Computed values

DFT-LDA run on orthorhombic ordered W0.5Mo0.5S2 (Pmmn), 2D form, 1 layer finished: CBM depth below vacuum = 4.04 eV
HSE06@PBE run on orthorhombic Y2Se2HI (Pmm2) finished: computed maximum gap around the Fermi energy = 1.122 eV, computed gap between the highest occupied and lowest unoccupied levels = 1.122 eV
GGA-PBEsol run on trigonal ordered Mg0.5Zn0.5O (P3m1), neutral O vacancy (next to 1 Mg and 3 Zn), under +1.5% of biaxial strain in the (0001) plane, 36-atom cell, from the pure elements (remark: doubtful: it includes the strain energy of another functional's geometry) finished: formation energy = 4.38 eV
optB88-vdW run on trigonal Mo2WS5Se (P3m1), vanadium at the W position, 1 in 4 (remark: doubtful: it includes the strain energy of another functional's geometry) finished: substitution energy = -0.26 eV
r²SCAN run on monoclinic Ge3Sb2Se3Te3 (Cm), neutral Sb vacancy (6-fold site), 33-atom cell finished: mean radial displacement of the defect's first coordination shell (positive outward) = 0.057 Å, greatest distance moved by any host atom = 0.430 Å
MACE-MPA-0 (machine-learned potential) run on B1 zirconium(III) nitride, O at the N position, 1 in 16 finished: substitution energy = -1.61 eV
GGA-PBEsol run on WSiC2 (P63mc), neutral Si interstitial, 32-atom cell, from the pure elements finished: formation energy = 1.10 eV
GGA-PBE run on trigonal EuSnN2 (P3m1) finished: magnetic moment = 1.65 μB/atom
MACE-MPA-0+D3(BJ) (machine-learned potential) run on beta-Si3N4 (P63/m), O substituting for N (site 1 of 2), 1 in 16 finished: substitution energy = -1.86 eV
DFT-LDA run on trigonal ordered W0.5Mo0.5N (P3m1), neutral Mo vacancy (site 1 of 2), 32-atom cell finished: electronic DOS in a window of about ±0.4 eV centered on the Fermi energy = 0.344 states/eV per atom
GGA-PBEsol run on dhcp cobalt metal (0001) surface (P63/mmc), 6.0 Å film finished: average nearest-neighbor distance = 2.407 Å, extent of the slab's atomic coordinates along the surface normal = 3.895 Å, shortest interatomic distance d_min = 2.407 Å
r²SCAN run on MgSn3O4, 2D form (remark: doubtful) finished: E_vac − E_VBM = 5.63 eV
PBEsol+D3(BJ) run on trigonal In3AsSb2 (11-20) surface (P-3m1), 4.1 Å film finished: computed bandgap = 0.00 eV
GGA-PBEsol run on Hf2TaNbC4 (P2/m), neutral Ta vacancy, 32-atom cell finished: mean radial displacement of the defect's first coordination shell (positive outward) = 0.075 Å, greatest distance moved by any host atom = 0.089 Å
GGA-PBEsol run on Co2NiCu2Al5 (P4mm) finished: electronic DOS in a window of about ±0.4 eV centered on the Fermi energy = 0.382 states/eV per atom, spin polarization ratio near the Fermi energy = 3.46 %, largest single-site spin moment (m_max) = 0.416 μ_B
DFT-LDA run on ordered K0.5Na0.5H, slab cut parallel to the (110) plane, about 10 Å thick ({100} on the underlying cubic axes), with Ag for the outermost K finished: CBM depth below vacuum = 3.36 eV
GGA-PBE run on Sn2GeSiC2N8 (Pm) finished: average volume per atom = 11.4 Å^3/atom
PBE+D3(BJ) run on ilmenite-type magnesium metastannate (R-3) (remark: doubtful: it includes the strain energy of another functional's geometry) finished: formation energy = -2.23 eV atom⁻¹
GGA-PBEsol run on orthorhombic InGa2As3 (100) surface (Imm2), 6.1 Å film finished: computed bandgap = 0.26 eV
GGA-PBEsol run on GaAlN2, (110) film, about 8 Å thick ({100} on the underlying cubic axes), with B for the outermost Al finished: electronic DOS in a window of about ±0.2 eV centered on the Fermi energy = 0.106 states/eV per atom
GGA-PBE run on orthorhombic VCo2NiSi2 (100) surface (Pmn21), 7.3 Å film finished: electronic DOS in a window of about ±0.2 eV centered on the Fermi energy = 0.723 states/eV per atom
r²SCAN+D3(BJ)-ATM run on orthorhombic ordered Sn0.5Si0.5O2 (C2221), neutral O vacancy (site 2 of 2), 24-atom cell, from the pure elements finished: formation energy = 3.74 eV
DFT-LDA run on rhombohedral ordered ScIn0.5Ga0.5O3 (R3) (remark: doubtful: it includes the strain energy of another functional's geometry) finished: formation energy = -2.93 eV atom⁻¹
GGA-PBE run on rhombohedral CdPTe3 (R-3), 2D form, 1 layer finished: computed bandgap = 0.73 eV
GGA-PBE run on MgZn2O3 (Cm), neutral Mg-on-Zn antisite (site 3 of 4), 36-atom cell finished: computed maximum gap around the Fermi energy = 1.643 eV, computed gap between the highest occupied and lowest unoccupied levels = 1.643 eV [measured: MgZn2O3 (alloy, P63mc): band gap = 3.99 eV (film, optical transmission)]
GGA-PBEsol run on monoclinic ZrGeSi (001) surface (C2/c), 4.5 Å film finished: work function Φ = 3.68 eV
DFT-LDA run on trigonal HfSTe (P3m1), 2D form, 1 layer finished: work function Φ = 4.98 eV
DFT-LDA run on tetragonal germanium(IV) selenide (GeSe2) (I-42d), (110) slab, 8.5 Å film (remark: doubtful: it includes the strain energy of another functional's geometry) finished: γ_surf = 0.62 J/m^2
GGA-PBE run on rutile VO2 (P42/mnm), (100) surface, 11.5 Å film finished: electronic DOS in a window of about ±0.2 eV centered on the Fermi energy = 0.458 states/eV per atom, spin polarization ratio near the Fermi energy = 96.38 %, largest single-site spin moment (m_max) = 1.302 μ_B
DFT-LDA run on iridium (Ir) finished: electronic DOS in a window of about ±0.2 eV centered on the Fermi energy = 0.967 states/eV per atom, mean Fermi speed = 7.573 10⁵ m/s
HSE06@PBE run on ordered Hf0.5Zr0.5PI0.75Cl0.25, 2D form (remark: doubtful: the step to a band edge, which was taken from another method's bands, may not hold here) finished: computed bandgap = 1.91 eV
DFT-LDA run on tetragonal Ti2Ag (001) surface (I4/mmm), 5.9 Å film finished: γ_surf = 2.99 J/m^2